compound; space group; system; method; result; expt.
Ga5NPAs3; Imm2; -; r2SCAN; calculated smallest direct gap 0.509 eV; -
tetragonal AuCsH3 (100) surface; I4/mmm; slab thickness = 12.5 Å; r2SCAN; calculated smallest direct gap 3.477 eV; -
monoclinic B4PAs2Sb (010) surface; Cm; slab thickness = 6.8 Å; HISS+SOC; calculated smallest direct gap 1.891 eV; -
trigonal PbCa2I6; P-31m; 2D slab, 2-layer stack; r2SCAN; calculated smallest direct gap 3.873 eV; -
rhombohedral InAsF6 (11-20) surface; R-3; slab thickness = 3.8 Å; HISS+SOC; calculated smallest direct gap 5.808 eV; -
SnPtSe; -; (100) slab, ≈9 Å thick, Sn → Ge substitution at the outermost Sn sites; HSE06; calculated smallest direct gap 0.574 eV; -
tetragonal Bi2Cu2O2SSe; P4mm; -; HSE06+D3(BJ); "calculated smallest direct gap 1.490 eV; hole mass (harmonic mean over directions) 0.598 m_e"; BiCuOS0.5Se0.5 (alloy, P4/nmm): band gap = 0.89 eV (infrared diffuse reflectance)
monoclinic GaIn5Se3S3; Cm; 2D slab, 2-layer stack; HSE06+D3; calculated smallest direct gap 2.097 eV; -
ZrSnSe4; Cmc21; sheet, 2 layers; GW (G₀W₀@r²SCAN); calculated smallest direct gap 1.620 eV; -
monoclinic ordered In0.4Al0.6P (100) surface; C2; slab thickness = 4.4 Å; HSEsol; calculated smallest direct gap 1.384 eV; -
Bi2Te3; R3m; sheet, 1 layer; HISS; calculated smallest direct gap 1.891 eV; bulk Bi2Te3 (R-3m): smallest direct gap = 0.18 eV
trigonal Cs3ClBr2 (10-10) surface; P-3m1; slab thickness = 13.0 Å; HISS; calculated smallest direct gap 4.518 eV; -
orthorhombic Mg2SrO3 (100) surface; Immm; slab thickness = 6.7 Å; HSE06; calculated smallest direct gap 3.681 eV; -
BiNbO4; I41/a; -; HSE06; calculated smallest direct gap 4.351 eV; BiNbO4 (P-1): optical gap = 3.36 eV (at an unstated temperature, by diffuse reflectance, on a polycrystal)
BeZnS2; Pna21; (100) surface, 9.3 Å film; r²SCAN+D3(BJ); calculated smallest direct gap 3.775 eV; -
monoclinic Ga3InN2As2 (010) surface; Cm; slab thickness = 5.4 Å; HSE03; calculated smallest direct gap 1.184 eV; -